- LiLaAg2P2 [P-3m1, no. 164]: DFT-HSE06 computed Eg (direct) 1.385 eV
- BaTa2O6 [P-31m, no. 162]: DD-r2SCANH computed Eg (direct) 7.106 eV; vs measured: BaTa2O6 (tetragonal, P4/mbm): band gap 3.8 eV
- Na2ScGaS4 [I-4]: evGW@r2SCAN computed Eg (direct) 5.937 eV
- In2O3 [Pbcn, no. 60], under biaxial strain of +4.5% in the (001) plane: LDA (VWN) computed Eg (direct) 0.472 eV; vs measured: unstrained In2O3 (bixbyite, Ia-3): band gap 2.9 eV (direct)
- InAlSb2 [R3m, no. 160], at the lattice parameters of InGaSb2: DFT-r2SCAN computed Eg (direct) 0.814 eV
- GaBi3SeTe5 [Pm, no. 6]: DFT-HSE06 computed Eg (direct) 0.989 eV, hole effective mass mh* harmonically averaged over directions 0.354 m_0
- Al2BPAs2 [P3m1], +1% biaxial strain in the (0001) plane, other dimensions held: HLE16 computed Eg (direct) 0.573 eV
- YAl3N4 [Pmm2, no. 25]: DFT-r2SCAN computed Eg (direct) 2.917 eV
- 3R-WS2 [R3m, no. 160], -2.4% uniaxial strain parallel to [1-100]: DD-RSH-CAM computed Eg (direct) 2.637 eV; vs measured: unstrained WS2 (3R, R3m): smallest direct gap 2.06 eV (77 K, A exciton transition energy, exciton binding not added)
- YLu3O8 [Cm, no. 8]: SOGGA11-X computed Eg (direct) 8.172 eV
- CsAuSe3 [C2/c, no. 15], shear strain of +1.2% between the [001] and [010] directions: DFT-r2SCAN computed Eg (direct) 1.635 eV
- CdHgZn6Te8 [P3m1, no. 156]: DD-r2SCANH computed Eg (direct) 1.499 eV
- CeSnO4 [P4/mmm, no. 123], -4.5% biaxial (001) strain at constant perpendicular cell length: DFT-HSE06 computed Eg (direct) 2.793 eV, E(ε) − E(0) 91.59 meV atom⁻¹, average in-plane stress (tensile positive) -29.98 GPa
- Au2CdGeSe2S2 [P1, no. 1]: DFT-HSE06 computed Eg (direct) 2.572 eV
- CdTlGaSe2Te2 [C2], on the lattice of CdInGaSe2Te2: DFT-HSE06 computed Eg (direct) 1.209 eV
- SrThBr6 [C2/m], on the lattice of CaThBr6: r2SCAN+rVV10 computed Eg (direct) 4.402 eV
- SnBr4 [P-43m, no. 215]: LDA+SOC computed Eg (direct) 2.119 eV
- SiSn [P-6m2, no. 187], under biaxial strain of -1% in the (0001) plane: M06-SX computed Eg (direct) 0.858 eV
- RbLiBr2 [Immm]: DD-RSH-CAM computed Eg (direct) 7.399 eV
- ε-InSe [P-6m2, no. 187], shear strain of +2.25% between the [1-100] and [0001] directions: HSE06+D3 computed Eg (direct) 1.224 eV, E(ε) − E(0) 0.284 meV atom⁻¹, shear stress σs 0.139 GPa; vs measured: unstrained InSe (P-6m2): band gap 1.31 eV (4 K, near-band-edge photoluminescence peak)
- LaAuS2 [Pmma, no. 51]: DFT-HSE06 computed Eg (direct) 1.282 eV, hole effective mass mh* harmonically averaged over directions 0.471 m_0, GH 25.46 GPa, E_Hill 65.55 GPa, VRH Poisson's ratio 0.287, longitudinal wave velocity of the polycrystalline aggregate 3.616 km s⁻¹
- MgZnSe2 [P3m1, no. 156], -3% uniaxial strain parallel to [0001]: PBEsol+D3+SOC computed Eg (direct) 1.354 eV
- LiNbO2 [P63/mmc], -1% uniaxial strain along [11-20]: DFT-HSE06 computed Eg (direct) 2.337 eV
- Ba4SrAu2S7O [Cm]: RS-DDH computed Eg (direct) 1.415 eV